Calculated properties

DFT (LDA) run on PdRh (I41/amd) finished: near-Fermi-level density of states (DOS, window half-width ≈ 0.2 eV) = 1.776 states/eV per atom, average band velocity magnitude at E_F = 2.951 10⁵ m/s
PET-MAD-S 1.6 (machine-learned potential) run on MoHgF6 (Fm-3m) (remark: doubtful: it includes the strain energy of another functional's geometry) finished: ΔE (vs. R-3 phase) = 28.99 meV per atom
PET-MAD-S 1.6 (machine-learned potential) run on RbAsS3 (Immm) finished: minimum optical phonon frequency ω_min at the Γ point (imaginary modes negative) = 27.40 cm^-1
DFT-HSE06 run on NbRb3O8 (I-42m) (remark: doubtful) finished: m_h* (harmonic average over directions) = 4.619 mₑ
DFT (LDA) run on Sc5AsTe4 (Immm) finished: cell volume per atom = 22.9 Å3/atom
DFT-r2SCAN run on TaCo6Ag5 (Cmmm) finished: spin polarisation of the electronic states near the Fermi level = -36.53 %, largest atomic spin magnetic moment = 1.868 μ_B
DFT-r2SCAN run on NiPt3Fe4 (C2/m) finished: net magnetization = 1.79 μ_B/atom
PBEsol+DMFT run on Mo3Ti5 (P4/mmm), -1.5% [001] uniaxial strain finished: long-time d-shell moment in the paramagnet (maximum over sites) = 0.201 μ_B, largest instantaneous d-electron local moment = 1.764 μ_B, quasiparticle mass enhancement factor m*/m_b = 1.169
DFT-r2SCAN run on Cs2SiF6 (Fm-3m), in the Cs2GeF6 lattice (remark: without LO-TO splitting) finished: maximum zone-center phonon frequency (no LO-TO splitting) = 717 cm^-1 [measured: unstrained Cs2SiF6 (Fm-3m): highest zone-centre phonon 723 cm⁻¹ (powder, infrared absorption in Nujol mull)]
optPBE-vdW run on BaMoSe4 (I41/a) finished: calculated smallest direct gap = 0.669 eV
PET-OMat-S (machine-learned potential) run on MoNi3 (P63/mmc) (remark: without LO-TO splitting) finished: maximum zone-center phonon frequency (no LO-TO splitting) = 259 cm^-1
AM05 run on NiZrGe4 (P4/mmm), +2% biaxial strain in (001), no Poisson relaxation finished: near-Fermi-level density of states (DOS, window half-width ≈ 0.2 eV) = 0.465 states/eV per atom
AM05 run on Al2Zn2MgCa (P-3m1) finished: near-Fermi-level density of states (DOS, window half-width ≈ 0.2 eV) = 0.389 states/eV per atom
PET-OMat-S (machine-learned potential) run on Ti2Ni3Co3Nb4 (Pm) finished: G_Hill = 74.54 GPa, polycrystalline Young's modulus (Hill) = 196.1 GPa, ν_H = 0.315, polycrystalline longitudinal elastic wave velocity v_l = 5.809 km s⁻¹, polycrystalline transverse sound velocity = 3.018 km s⁻¹, elastic Debye temperature θ_D = 418.5 K
DFT-r2SCAN run on CuLaF6 (R-3) finished: formation enthalpy = -3.02 eV/atom
HSE12 run on Zr2La2O7 (Fd-3m), pressurized to 6 GPa finished: calculated smallest direct gap = 6.149 eV
DFT-PBEsol run on SnLi3 (Fm-3m) finished: formation enthalpy = -0.42 eV/atom
PET-OMAD-S (machine-learned potential) run on NbGeO4 (Cmmm), +1% biaxial strain in the (001) plane finished: strain energy E_s = 2.758 meV per atom, mean in-plane stress σ_∥ (positive = tensile) = 4.138 GPa
DFT-PBEsol run on Ni3Pt4Os (I4/mmm) finished: formation enthalpy = 0.01 eV/atom
DFT-PBEsol run on GaSrSiH (P3m1), biaxial ε_∥ = +2.4%, (10-10) plane finished: strain energy E_s = 6.369 meV per atom, mean in-plane stress σ_∥ (positive = tensile) = 2.484 GPa
LAK run on Si2BGe (C2/m), in the Si2CGe lattice (remark: doubtful: a label or description may not fit the structure that was computed) finished: near-Fermi-level density of states (DOS, window half-width ≈ 0.2 eV) = 0.397 states/eV per atom
DFT (LDA) run on TaAgO3 (Pm-3m) finished: m_h* (harmonic average over directions) = 1.581 mₑ, G_Hill = 92.94 GPa, polycrystalline Young's modulus (Hill) = 246.7 GPa, elastic stiffness c11 = 491.8 GPa, elastic stiffness c12 = 111.1 GPa
DFT-PBEsol run on LiNaGeTeO6 (R3), biaxial ε_∥ = -1%, (0001) plane (remark: doubtful) finished: m_h* (harmonic average over directions) = 5.502 mₑ
DFT-r2SCAN run on Cd5S3SeTe (R3m) finished: cell volume per atom = 22.3 Å3/atom